Computed values

Task: estimate the r²SCAN result for intermetallic IrRhAl2 in P4/mmm.
Answer: formation energy -1.12 eV/atom

Task: estimate the GGA-PBE result for Zr substituting for Sc in ScTaMo4 in F-43m (1 in 4).
Answer: density of states within about 0.4 eV of the Fermi level 0.588 states/eV per atom

Q: What does GGA-PBEsol give for the neutral N vacancy in ZrNbCN in P4/mmm (32-site supercell)?
A: The mean outward shift of the defect site's first shell of neighbours is 0.065 Å and the largest shift of a host atom is 0.088 Å.

Task: estimate the r²SCAN result for a (110)-oriented surface of fluorite-type CoSi2 (film 9.4 angstroms in thickness).
Answer: work function 4.97 eV
In the lab, CoSi2 (Fm-3m) shows a work function of 4.55 eV (polycrystal).

Q: What does r²SCAN give for a (010)-oriented surface of AlGa2PAs2 in Imm2 (film 17.8 angstroms in thickness)?
A: The electron affinity is 4.26 eV.

Q: What does LDA give for Fe2P2S3Se3 in Cm?
A: The magnetic moment is 0.76 μB/atom.

Q: What does PET-MAD-S 1.6+D3(BJ) (machine-learned potential) give for BiSb3Te6 in Pm?
A: The shear modulus (Hill average) is 16.27 GPa, the Young's modulus (Hill average) is 40.79 GPa and the Poisson's ratio (Hill average) is 0.254.
Measurements on BiSb3Te6 (alloy, R-3m) find a shear modulus of 20 GPa (ultrasonic pulse-echo) and a Poisson's ratio of 0.28 (ultrasonic pulse-echo). Measurements on Bi0.5Sb1.5Te3 (alloy, R-3m) find a Young's modulus of 54.5 GPa (initial sample before powdering, 4 mass% excess Te, ultrasonic).

Task: estimate the HSE03 result for Ni substituting for Ag (site 2 of 3) in LiAg2Br3 in P2/m (1 in 8).
Answer: net spin moment of the cell 1 μB and largest spin moment on one atom 0.922 μB

Task: estimate the r²SCAN result for SnGeSi5C5 in Cm.
Answer: volume 16.8 Å³/atom

Task: estimate the rVV10 result for F at the S position (next to 3 Mo) in MoTiS2Se2 in P3m1 (site fraction 1/8) (remark: doubtful).
Answer: density of states within about 0.4 eV of the Fermi level 0.306 states/eV per atom

Task: estimate the HSE result for a neutral Te vacancy (site 4 of 6) in a sheet of ScBiSb2Te6 (20-atom cell) (remark: doubtful).
Answer: electron affinity 4.44 eV

Task: estimate the GGA-PBE result for a (11-20)-oriented surface of intermetallic Zr4AlPb in P-6m2 (film 7.5 angstroms in thickness).
Answer: density of states within about 0.2 eV of the Fermi level 1.078 states/eV per atom

Q: What does HSE06@PBE give for ZnMg3Cd4Se3Te5 in Pm?
A: The calculated band gap is 1.65 eV.

Q: What does r²SCAN give for Bi at the Si position (site 2 of 2) in 4H-SiC in P6_3mc (site fraction 1/16)?
A: The substitution energy is 6.97 eV.

Q: What does r²SCAN give for Pb at the Al position in perovskite AlTi3C (dopant: Pb, 25%)?
A: The density of states within about 0.4 eV of the Fermi level is 0.757 states/eV per atom.

Q: What does GGA-PBE give for half-Heusler SnCuMg?
A: The density of states within about 0.2 eV of the Fermi level is 0.351 states/eV per atom and the mean Fermi velocity is 9.775 10⁵ m/s.

Task: estimate the MACE-MPA-0 (machine-learned potential) result for the tantalum niobium nitride TaNbN2 in P321.
Answer: bulk modulus 355 GPa

Q: What does LDA give for neutral Ge on the Sn site (site 2 of 3) in Sn3Ge4Si3 in Cm (30-site supercell)?
A: The calculated gap between filled and empty levels is 0.030 eV.

Task: estimate the GGA-PBEsol result for a (010)-oriented surface of magnesium zinc oxide MgZnO2 in C2/m (film 6.0 angstroms in thickness).
Answer: ionization potential 4.93 eV

Task: estimate the GGA-PBE result for P at the O position (site 1 of 3) in molybdenum tin oxide MoSn3O8 in Cmmm (dopant: P, 12.5%).
Answer: density of states within about 0.4 eV of the Fermi level 0.163 states/eV per atom

Q: What does HSE06@PBE give for a (10-11)-oriented surface of Li6TeO6 in R-3 (film 15.0 angstroms in thickness)?
A: The ionization potential is 6.27 eV.

Q: What does GGA-PBEsol give for B2 ZnGd?
A: The lattice constant a is 3.537 Å, the density is 8.355 g/cm³, the mean distance to the nearest neighbour is 3.063 Å and the shortest distance between two atoms is 3.063 Å.
Measurements on it find a = 3.604 Å (CsCl-type cubic, 300 K, powder XRD) and a density of 7.923 g/cm³ (CsCl type, powder, 302 K, X-ray diffraction).

Q: What does MACE-MPA-0 (machine-learned potential) give for the gallium vanadium carbide GaVC2 in R3m?
A: The elastic constant C44 is 47.91 GPa, the Poisson's ratio (Hill average) is 0.336, the longitudinal speed of sound in a polycrystal is 6.981 km/s, the transverse speed of sound in a polycrystal is 3.467 km/s and the elastic Debye temperature is 505.3 K.

Q: What does PET-OMat-S (machine-learned potential) give for AlGa3P2As2 in Pm?
A: The formation energy is -0.41 eV/atom.